Computed values

InGaBiAs (Pmm2), 3 + 3 superlattice | DFT-PBEsol | mean atomic volume 30 Å3/atom
TaTiSi4 (P2/c), 2 + 2 superlattice | SOGGA | mean atomic volume 14 Å3/atom
MgZr₂In (P4/mmm, tetragonal) | HISS | mean atomic volume 22 Å3/atom
Ti₄CO₂N (P4/mmm, tetragonal), 2 + 2 superlattice | SevenNet-0 (machine-learned potential) | mean atomic volume 10 Å3/atom
rock-salt KBr (Fm-3m) | DFT-PBEsol | mean atomic volume 35 Å3/atom; vs measured: volume = 35.94 Å³/atom (diffraction)
YBiO₄ (C2/c, monoclinic) | DFT-HSE06 | mean atomic volume 13 Å3/atom
AgPtCu2 (P2/m), 1 + 1 superlattice | DFT-PBEsol | mean atomic volume 14 Å3/atom
BaSrFe₂Co₂P₄ (C222, orthorhombic), 2 + 2 superlattice | DFT-r2SCAN | mean atomic volume 17 Å3/atom
Ti₂AgAu (Pmm2, orthorhombic), 1 + 1 superlattice | DFT-PBEsol | mean atomic volume 16 Å3/atom
Zr2TiSnS2Se6 (Cm), 2 + 2 superlattice | HSE06+D3(BJ) | mean atomic volume 23 Å3/atom
Fe₃CoIn₄ (P4/mmm, tetragonal) | DFT-PBEsol (remark: doubtful) | mean atomic volume 15 Å3/atom
TaCo₄Cu (F4̄3m, cubic) | MACE-MPA-0 (machine-learned potential) | mean atomic volume 12 Å3/atom
TiV₃ (P4/nmm, tetragonal) | DFT-HSE06 | mean atomic volume 14 Å3/atom
AgAuCu₂Co₂Sn₂ (Pmmm, orthorhombic), 1 + 1 superlattice | HISS | mean atomic volume 15 Å3/atom
Hf₂InN (R3̄m, rhombohedral) | DFT-PBEsol | mean atomic volume 16 Å3/atom
Ba2CuO3 (Immm) | DFT-PBEsol | mean atomic volume 17 Å3/atom